Computed values

According to MACE-MPA-0 (machine-learned potential), Co₇Ni (P-6m2) has a bulk modulus B0 of 208 GPa.

At the PBEsol level, NaTlIn₂ICl₃ (Pm) shows a bulk modulus B0 of 18 GPa.

According to Stillinger-Weber (force field), ordered HgSe₀.₃₇₅Te₀.₆₂₅ (P3m1) has a bulk modulus B0 of 45 GPa.

At the PBEsol level, KSnTa₂O₆ (Fm-3m) shows a bulk modulus B0 of 206 GPa.

At the HSE06 level, Hf₂OsIn (P4/mmm) shows a bulk modulus B0 of 130 GPa.

According to PBEsol, Nb₂Co₂SiGe (P-4m2) has a bulk modulus B0 of 204 GPa.

At the MACE-MPA-0 (machine-learned potential) level, Ca₂Ni₆SnC (R-3m) shows a bulk modulus B0 of 94 GPa.

According to HSE06, NaNbS₂ (P-6m2) has a bulk modulus B0 of 85 GPa.

According to r2SCAN, Na6H2ClF3 (Cm) has a bulk modulus B0 of 34 GPa.

At the PET-OMAD-S+D3(BJ) (machine-learned potential) level, SiBiSe₃ (R-3) shows a bulk modulus B0 of 40 GPa.

At the r2SCAN level, Zr₃O (P6₃22) shows a bulk modulus B0 of 141 GPa.

At the MACE-MPA-0 (machine-learned potential) level, NbCu₂ (I4/mmm) shows a bulk modulus B0 of 141 GPa.

According to PBEsol, Sc₂SbSe (R-3m) has a bulk modulus B0 of 79 GPa.

At the PET-OMat-S (machine-learned potential) level, ZrNb₄N₅ (C2/m) shows a bulk modulus B0 of 266 GPa.

At the r2SCAN level, HfPd₉Si₂ (P4/mmm) shows a bulk modulus B0 of 192 GPa.

According to r2SCAN, Al₄Co₅ (I4/mmm) (remark: doubtful: the cell is unstable against strain in DFT) has a bulk modulus B0 of 158 GPa.

According to r2SCAN, K₂HgTiSe₄ (I-42m) has a bulk modulus B0 of 25 GPa.

At the PBEsol level, Hf₂TiNi₄Ge₄ (Immm) shows a bulk modulus B0 of 174 GPa.

At the PBEsol level, NbMoGa6 (P4/mmm) (on the lattice of NbMoAl6) shows a bulk modulus B0 of 136 GPa.

At the SevenNet-l3i5 (machine-learned potential) level, CoFeBi2O8 (Cmmm) shows a bulk modulus B0 of 132 GPa.

At the MACE-MPA-0 (machine-learned potential) level, PdNiCu₃ (C2/c) shows a bulk modulus B0 of 150 GPa.

At the PBEsol level, Cr₄PtPdNi₂ (Cmmm) (at 10 GPa) shows a bulk modulus B0 of 300 GPa.

At the PBEsol level, ZrAg₃ (Pm-3m) shows a bulk modulus B0 of 114 GPa.

According to r2SCAN, K2Li2HfTe4 (C2/m) has a bulk modulus B0 of 26 GPa.

According to BEEF-vdW, β-cristobalite SiO₂ (I-42d) has a bulk modulus B0 of 29 GPa. In experiments on SiO2 (rutile-type (stishovite), P42/mnm), the bulk modulus is 302 GPa (ultrasonic interferometry).

At the r2SCAN level, Zr2CoNiSi2 (C2/m) shows a bulk modulus B0 of 180 GPa.

According to r2SCAN, MnPtGe (P6₃/mmc) has a bulk modulus B0 of 128 GPa.

According to PBEsol, Al₃BAs₄ (Cm) (on the lattice of Ga3BAs4) has a bulk modulus B0 of 82 GPa.

According to r2SCAN, MnWC2 (P63/mmc) (remark: doubtful: a missing or small moment may come from starting with too little spin, or none) has a bulk modulus B0 of 370 GPa.

At the PET-OMat-S (machine-learned potential) level, Hf₃Ni (Cmcm) shows a bulk modulus B0 of 115 GPa.

At the PET-OMat-S (machine-learned potential) level, Sr₄IrAg₃ (R-3m) shows a bulk modulus B0 of 36 GPa.

At the PET-OMat-S (machine-learned potential) level, Hf₂FeSi₂ (C2/m) shows a bulk modulus B0 of 170 GPa.